Simulation summary

Formula, Symmetry, System, expt., Functional, Remark, Atomic volume [Å^3/atom]
barium iron vanadium oxide BaFe2V2O8, "P1, triclinic", -, -, PBE+U, -, 13.7
fcc Fe, -, -, volume 11.89 Å³/atom (diffraction), SevenNet-0 (machine-learned potential), not the ground state, 10.7
orthorhombic PdSe2, "Pbca, orthorhombic", -, volume 21.20 Å³/atom (diffraction), rVV10, -, 21.2
rock-salt HfN, "Fm-3m, cubic", -, volume 11.53 Å³/atom (diffraction), PBE, -, 11.6
L11 PtCo, -, -, PtCo (P4/mmm): volume 13.34 Å³/atom (diffraction), revTPSS, not the ground state, 13.1
barium molybdenum oxide Ba3Mo2O7, "I4/mmm, tetragonal", -, -, PBEsol, -, 14.3
zinc-blende SiGe, F-43m, -, -, r2SCAN, -, 21.3
CeOTe, "F-43m, cubic", -, -, SevenNet-0 (machine-learned potential), -, 25.1
cubic SrTiO3, -, -1.5% uniaxial strain parallel to [001], unstrained SrTiO3 (Pm-3m): volume 11.85 Å³/atom (diffraction), LAK, -, 12.2
intermetallic RuPt, "P4/mmm, tetragonal", -, -, MACE-MPA-0 (machine-learned potential), -, 14.6
zinc-blende CuBr, -, "biaxial ε_∥ = +1%, (001) plane", unstrained CuBr (F-43m): volume 23.03 Å³/atom (diffraction), GFN1-xTB (tight binding), -, 24.6
GaAlB2N4, P3m1, at 8 GPa, -, PBE+D3(BJ), -, 9.1
TiWRuAl2, I4mm, -, -, r2SCAN, -, 14.8
fluorite-type ScH2, Fm-3m, -, volume 9.12 Å³/atom (diffraction), PBE, -, 9.1
Al4As3Sb, "R3m, rhombohedral", -, -, PBEsol, -, 24.4
Si2GeSn, "P-4m2, tetragonal", -0.8% uniaxial strain parallel to [110], -, GFN1-xTB (tight binding), -, 24.9
zinc mercury selenide ZnHgSe2, "P4/mmm, tetragonal", pressure: 1.5 GPa, -, PBE, -, 21.6
strontium zirconium vanadium oxide Sr2ZrVO6, "P4/mmm, tetragonal", "biaxial ε_∥ = +1.5%, (001) plane", -, PET-OMat-S (machine-learned potential), -, 13.5
cubic CaTiO3, Pm-3m, -, CaTiO3 (Pnma): volume 11.18 Å³/atom (diffraction), PBE, -, 11.7
rock-salt SnAs, "Fm-3m, cubic", -, -, PBEsol, -, 23.3
Ge2Al2Se5, "P-3m1, trigonal", -, -, rev-vdW-DF2, -, 22.0
HfZr3Se8, P-43m, -, -, GFN1-xTB (tight binding), -, 23.7
In6TeSe2S3, "Cm, monoclinic", -, -, PBE+D3(BJ), -, 28.8
Fe2NiB3, Cmcm, -3% biaxial strain in the (001) plane, -, MACE-MPA-0 (machine-learned potential), -, 7.6